DFT results

We ran GGA-PBEsol on In₃Al₂GaZn₃O₁₂ in Cm, #8 and found that its average volume per atom is 11 Å³ per atom.
When a two-dimensional (2D) nanosheet of WSSe in R3m, #160 (layer count 3) is calculated with PBE+D3(BJ) (remark: doubtful), the conduction band minimum below the vacuum level is 3.3 eV.
We ran rev-vdW-DF2 on neutral antisite Se on the W sublattice (Se_W) in WMoSeTe₃ in P3m1, #156 (24 atoms per supercell) (remark: doubtful) and found that its total magnetization of the cell is 0.222 μB and its largest single-site spin moment (m_max) is 0.106 μB.
We ran HSE06@PBE on YTlBr₄ in Cmmm, #65 and found that its calculated lowest direct bandgap is 3.932 eV.
We ran WC on Al₆AgAu in P4/mmm, #123 and found that its calculated band-gap energy is 0.0 eV.
When the (100) facet of polar orthorhombic zirconia (t_film = 10.5 Å) is calculated with r²SCAN, the conduction band minimum below the vacuum level is 3.6 eV. When ZrO2 (phase not stated) is measured, the electron affinity is 2.4 eV.
When a two-dimensional (2D) nanosheet of 4H-tin disulfide (layer count 2) is calculated with PBE+D3(BJ), the conduction band minimum below the vacuum level is 5.3 eV. In the lab, SnS2 (P-3m1) shows an electron affinity of 4.24 eV.
We ran rigid-ion Morse (force field) on MgZnSiO₄ in Imma, #74 and found that its G_Hill is 102.8 GPa, its Hill-averaged Young's modulus is 261.1 GPa and its highest zone-center phonon frequency of the computed cell is 885.2 cm^-1.
We ran MACE-MPA-0 (machine-learned potential) on an O substitutional on S (O_S) in Bi₃Te₂S in P3̄m1, #164 (sublattice concentration 1/6) (remark: doubtful: it includes the strain energy of another functional's geometry) and found that its substitution energy is -1.0 eV.
We ran GGA-PBEsol on the (001) facet of ditantalum boride (Ta₂B) in Pbcn, #60 (t_film = 8.4 Å) and found that its DOS within ~0.2 eV of EF is 0.717 states/eV per atom.
We ran GGA-PBEsol on face-centered cubic rhodium and found that its average volume per atom is 14 Å³ per atom. Measurements on it find a volume of 13.75 Å³/atom (diffraction).
When ScNbSi₂ in Pmn2₁, #31 is calculated with PET-OMat-S (machine-learned potential), the ΔEf is -0.7 eV atom⁻¹.
We ran GGA-PBE on the (110) facet of hafnium titanate (HfTiO₄) in C2/m, #12 (t_film = 10.9 Å) and found that its ionisation energy is 7.2 eV.
We ran GGA-PBE on the (100) surface of CdHgSe2 in Pmn21 (11.0 Å film) and found that its ionisation energy is 5.6 eV.
When a two-dimensional (2D) nanosheet of Bi₂SbAsS₃Te₃ is calculated with LDA (remark: doubtful), the conduction band minimum below the vacuum level is 5.2 eV.
When Ga substituting for Al (3-fold site) in Al2NP in P3m1 (1 in 18) is calculated with GGA-PBE, the substitution energy is 1.2 eV.
We ran GGA-PBEsol on a neutral H vacancy (V_H) in Ba₂H₃NO₆ in P6̄2m, #189 (24 atoms per supercell) and found that its mean radial shift ⟨Δr⟩ of the defect's first neighbours (negative if inward) is 0.155 Å and its maximum host-atom displacement is 0.155 Å.
We ran LDA on the (001) surface of Li2PtF6 in P42/mnm (13.7 Å film) and found that its conduction band minimum below the vacuum level is 4.5 eV.
We ran r²SCAN on a neutral Zn vacancy (V_Zn) in spinel ZnCr₂Se₄ (28 atoms per supercell) (remark: doubtful: the moment doesn't fit the electron count, so bands are partly filled on this k-mesh) and found that its calculated widest DOS gap near the Fermi level EF is 0.663 eV and its calculated HOMO-LUMO energy gap ΔEHL is 0.000 eV. When undoped ZnCr2Se4 (Fd-3m) is measured, the band gap is 1.3 eV (295 K, optical).
When the (010) facet of AuCuSn₂ in Pnnm, #58 (t_film = 10.9 Å) is calculated with PBE+D3 (remark: doubtful), the DOS within ~0.2 eV of EF is 0.424 states/eV per atom.
When a N substitutional on O (N_O) (site 2 of 2) in barium zirconate (BaZrO₃) in I4/mcm, #140 (8.33% N-doped) is calculated with revPBE, the total magnetization of the cell is 1 μB and the largest single-site spin moment (m_max) is 0.736 μB.
When the (110) surface of TiS2 in I-42d (5.7 Å film) is calculated with GGA-PBE, the ionisation energy is 6.4 eV.
When an Al substitutional on Si (Al_Si) (site 3 of 4) in TiPdNi₂Si₄ in Pm, #6 (12.5% Al-doped) is calculated with GGA-PBEsol, the DOS within ~0.4 eV of EF is 0.593 states/eV per atom.
We ran r²SCAN on the (001) facet of niningerite (magnesium sulfide) (t_film = 12.9 Å) and found that its conduction band minimum below the vacuum level is 2.3 eV.